Task: estimate the DFT-r2SCAN result for Ta-site W (next to 6 C) in TaMoCN [P3m1, trigonal] (1 in 8).
Answer: substitution energy 0.51 eV

Task: estimate the WC result for hexagonal close-packed Rh (0001) (10.8 Å film) (remark: doubtful: it includes the strain energy of another functional's geometry).
Answer: γ_surf 2.30 J/m2

Task: estimate the DFT-PBEsol result for TiNiSi₄ [R3̄m, rhombohedral].
Answer: mean atomic volume 14.4 Å3/atom

Q: What does DFT-PBE give for Si-site Al in Si₂GeSn [P4̄m2, tetragonal] (1 in 16)?
A: The a-axis length is 4.128 Å, the length of lattice vector c is 5.879 Å, the mean distance between the dopant and its 4 nearest neighbours is 2.571 Å and the lattice volume change on a per-atom basis is 0.562 %.

Task: estimate the DFT-PBEsol result for CoNiGeSi [Pmc2₁, orthorhombic].
Answer: density of states N(E) averaged over approximately EF ± 0.2 eV 0.352 states/eV per atom

Q: What does RPBE give for a (100)-oriented film of InBi (about 10 Å thick)?
A: The density of states N(E) averaged over approximately EF ± 0.2 eV is 0.388 states/eV per atom.

Task: estimate the AM05 result for Cd5ZnSe3Te3 [Cm] (remark: doubtful: it includes the strain energy of another functional's geometry).
Answer: formation enthalpy -0.39 eV/atom

Task: estimate the DFT-PBE result for a neutral missing Sb atom in ScGe₂SbTe₅ [P3m1, trigonal] (36-atom cell) (remark: doubtful: the moment doesn't fit the electron count, so bands are partly filled on this k-mesh).
Answer: total spin moment per cell 0.535 μB and maximum site-projected spin moment 0.069 μB

Task: estimate the GLLB-SC result for neutral Se on the Te site in Ga₂TeSe [P6̄m2, hexagonal] (32-atom cell).
Answer: theoretical largest eigenvalue gap in the neighborhood of the Fermi level 0.622 eV and theoretical ε(lowest unoccupied) − ε(highest occupied) 0.622 eV
Experimentally, GaTe0.5Se0.5 (alloy, monoclinic, C2/m) has a band gap of 1.8 eV (nanostructure, photoluminescence).

Task: estimate the PBE+D3(BJ) result for a neutral native Ga interstitial in LiGaS₂ [R3m, rhombohedral] (28-atom cell, from the pure elements) (remark: doubtful: it includes the strain energy of another functional's geometry).
Answer: defect formation energy 1.08 eV

Task: estimate the HSE06@PBE result for neutral P on the As site (next to 2 Al and 2 Ga) in GaAl₃P₂As₂ [P1, triclinic] (32-atom cell).
Answer: theoretical largest eigenvalue gap in the neighborhood of the Fermi level 2.149 eV and theoretical ε(lowest unoccupied) − ε(highest occupied) 2.149 eV

Task: estimate the DFT (LDA) result for Se-site I (2-fold site) in LiPSe₂ [Cc, monoclinic] (under +2.4% of biaxial strain in the (100) plane (on the ordered crystal's own axes), 1 in 16) (remark: doubtful).
Answer: total spin moment per cell 0.001 μB and maximum site-projected spin moment 0.000 μB